Simulation summary

With r²SCAN, we obtain for PtZnSeTe (P4/mmm) a volume of 20.3 Å³ per atom.
Calculations on In2TeS (R-3m) (at 1.5 GPa) with PET-OMat-S (machine-learned potential) yield a volume of 26.1 Å³ per atom.
With r²SCAN, we obtain for cesium silver fluoride (CsAgF3) (I4/mcm) (-3.6% biaxial strain in the (100) plane) a volume of 16.9 Å³ per atom. When unstrained CsAgF3 (I4/mcm) is measured, the volume is 17.94 Å³/atom (diffraction).
With PET-OMat-S (machine-learned potential), we obtain for AlCu (R-3m) a volume of 13.6 Å³ per atom. In the lab, AlCu (C2/m) shows a volume of 14.03 Å³/atom (diffraction).
Calculations on niobium ruthenium oxide (NbRu3O8) (Cmmm) with GFN1-xTB (tight binding) yield a volume of 10.7 Å³ per atom.
With PET-OMAD-S (machine-learned potential), we obtain for PdNi3Ge2Si2 (Pm) (at 3 GPa) a volume of 12.9 Å³ per atom.
With rigid-ion Morse (force field), we obtain for magnesium zinc oxide (MgZn3O4) (Pmc21) (Pmc21 order with 42% unlike pairs) a volume of 11.7 Å³ per atom.
Calculations on anatase TiO2 (I41/amd) (at 6 GPa) with r²SCAN yield a volume of 11.1 Å³ per atom. As measured, TiO2 (I41/amd) at ambient pressure has a volume of 11.36 Å³/atom (diffraction).
With GFN1-xTB (tight binding), we obtain for niobium molybdenum sulfide (NbMoS4) (P2/m) a volume of 17.0 Å³ per atom.
With r²SCAN, we obtain for ZrMoIr2Si2 (Pmc21) (at 4 GPa) a volume of 14.8 Å³ per atom.
With r²SCAN, we obtain for tungsten molybdenum nitride (W2MoN3) (Amm2) (+1% biaxial strain in the (001) plane) a volume of 10.3 Å³ per atom.
With r2SCAN+rVV10, we obtain for intermetallic Fe2CoNi (Imm2) a volume of 11.2 Å³ per atom.
Calculations on titanium monosilicide (Cmmm) with MACE-MPA-0 (machine-learned potential) yield a volume of 14.4 Å³ per atom.
Calculations on hexagonal zinc telluride (P63mc) with PBEsol+D3 yield a volume of 28.1 Å³ per atom. In experiments on ZnTe (P63mc), the volume is 27.59 Å³/atom (diffraction).
Calculations on Ga4SbP3As2 (Cm) with PBEsol yield a volume of 22.7 Å³ per atom.
Calculations on zirconium ruthenium nitride (Zr2RuN3) (P-3m1) with WC yield a volume of 11.0 Å³ per atom.
Calculations on Al6P5As (Pmm2) with PBE yield a volume of 21.3 Å³ per atom.
Calculations on half-Heusler ZrCoSb with MACE-MPA-0 (machine-learned potential) yield a volume of 18.8 Å³ per atom.
With BLYP, we obtain for CoNi3GeSi3 (Pm) a volume of 13.3 Å³ per atom.
With PBE, we obtain for niobium vanadium nitride (NbVN2) (P3m1) (+0.5% biaxial strain in the (0001) plane) a volume of 9.9 Å³ per atom.
With r²SCAN, we obtain for ZnCd2WN4 (Pc) (+1.5% biaxial strain in the (001) plane) a volume of 14.5 Å³ per atom.
With r²SCAN, we obtain for LuScZr2O7 (Imma) a volume of 12.4 Å³ per atom.
With EAM (force field), we obtain for intermetallic FePdNi (Imm2) (-2% uniaxial strain along [010]) a volume of 12.6 Å³ per atom.
Calculations on hafnium orthosilicate (C2/m) with PBE yield a volume of 11.5 Å³ per atom. When HfSiO4 (I41/amd) is measured, the volume is 10.73 Å³/atom (diffraction).